Calculated properties

DFT-r2SCAN gives cubic InN a mass density of 6.849 g/cc, a nearest-neighbor distance averaged over all atoms of 2.165 angstrom, a lattice constant a of 4.999 angstrom and a shortest interatomic distance involving In of 2.165 angstrom. When InN (F-43m) is measured, the density is 6.97 g/cm³ (cubic, X-ray) and a = 4.98 Å (3C, 298 K).
PET-OMat-S (machine-learned potential) predicts that Br4 Na2 Zn1 in Pnma ((001)-plane biaxial strain: +0.8%) has a ΔE vs. the undeformed cell of 0.264 meV per atom and an average in-plane stress (tensile positive) of 0.162 GPa.
HSE06@PBE gives B5 Ga1 N3 P3 in P-6m2 (at 2 GPa) a calculated VBM–CBM gap of 0.88 eV.
PBE+U gives Fe3PO4F3 in R3 a cell volume per atom of 17.5 Å³/atom.
DFT-r2SCAN predicts that an ultrathin sheet of ordered W0.5Mo0.5S2 (remark: doubtful: it includes the strain energy of another functional's geometry) has a heat of formation of -0.78 eV atom⁻¹.
MACE-MPA-0 (machine-learned potential) predicts that wurtzite Si0.5Ge0.5 in P6_3mc has a Voigt–Reuss–Hill shear modulus of 46.43 GPa, a VRH-averaged elastic modulus E of 116.0 GPa, a single-crystal elastic constant C11 of 139.2 GPa, a single-crystal elastic constant C12 of 52.43 GPa, a single-crystal elastic constant C13 of 35.41 GPa and a single-crystal elastic constant C33 of 170.1 GPa.
DFT-PBEsol predicts that Al2 S3 in R3 (remark: without LO-TO splitting) has a top zone-centre optical mode of 547 cm^-1.
HSEsol gives Au1 Cr4 In1 Te8 in F-43m a net magnetization of 0.85 μ_B/atom.
DFT-PBEsol predicts that MgNi3O4 in R-3m (+2.4% biaxial strain in the (11-20) plane) has a cell volume per atom of 9.1 Å³/atom.
DFT-r2SCAN gives Hf1 O4 Si1 in P-6m2 ((10-10)-plane biaxial strain: -2%) (remark: without LO-TO splitting) a top zone-centre optical mode of 1229 cm^-1. As measured, unstrained Hf1 O4 Si1 (I41/amd) has a highest zone-centre phonon of 1022 cm⁻¹ (powder, Raman spectroscopy).
DFT-PBE gives Hf5CN4 in R-3m (-1.5% biaxial strain in the (0001) plane) a lattice constant a of 3.176 angstrom, a lattice constant c of 39.94 angstrom, a mass density of 13.71 g/cc, a nearest-neighbor distance averaged over all atoms of 2.255 angstrom, a shortest bond length from Hf to its first coordination sphere of 2.250 angstrom and a longest Hf–neighbour distance in the first coordination sphere of 2.304 angstrom.
DFT-PBE predicts that Mn2 N1 Ni2 in Cmmm (at 6 GPa) has a mean density of states in a window of roughly ±0.2 eV centred on E_F of 0.727 states/eV per atom, a spin polarization around the Fermi energy of -26.96 % and a maximum atom-resolved spin moment of 2.683 Bohr magnetons.